Q: What does GGA-PBEsol give for O substituting for N (next to 2 Ga and 2 In) in GaIn$_{2}$N$_{2}$As (C2, monoclinic) (1 of 10 replaced)?
A: The lattice parameter along the a axis is 5.266 Å, the unit cell dimension b is 15.44 Å, the c-axis length is 3.724 Å, the doped-site bond distance d$_{avg}$, averaged over the 4 nearest neighbours is 2.349 Å and the volumetric strain based on volume per atom is 1.958 %.

Q: What does PET-OMat-S (machine-learned potential) give for TiSrO$_{3}$ (R3m, rhombohedral)?
A: The volume is 12.4 Å^3/atom.
In experiments on TiSrO3 (Pm-3m), the volume is 11.91 Å³/atom (diffraction).

Q: What does DFT-LDA give for NiCo$_{3}$Si$_{2}$(010) surface (P2$_{1}$/m, monoclinic) (3.7 Å thick film)?
A: The work function is 5.18 eV.

Q: What does GGA-PBEsol give for a neutral Ru vacancy in RuCuAl4 (R-3m) (24-atom cell)?
A: The average outward movement of the atoms coordinating the defect site is 0.012 Å and the largest displacement magnitude among host-lattice atoms is 0.028 Å.

Q: What does GGA-PBE give for an ultrathin sheet of WS$_{2}$?
A: The ionization potential (IP) is 5.57 eV.

Task: estimate the GGA-PBE result for Sc2TaNbO8 (P2) (remark: doubtful: it includes the strain energy of another functional's geometry).
Answer: formation energy -3.13 eV per atom

Q: What does MACE-MPA-0 (machine-learned potential) give for tetragonal WSi$_{2}$(001) surface (I4/mmm, tetragonal) (7.9 Å thick film)?
A: The surface energy is 2.30 J/m^2.

Q: What does GGA-PBEsol give for Si substituting for P (site 1 of 3) in NaGe$_{3}$P$_{3}$ (Pmc2$_{1}$, orthorhombic) (1 of 12 replaced)?
A: The calculated E$_{gap}$ (HOMO-LUMO) is 0.000 eV.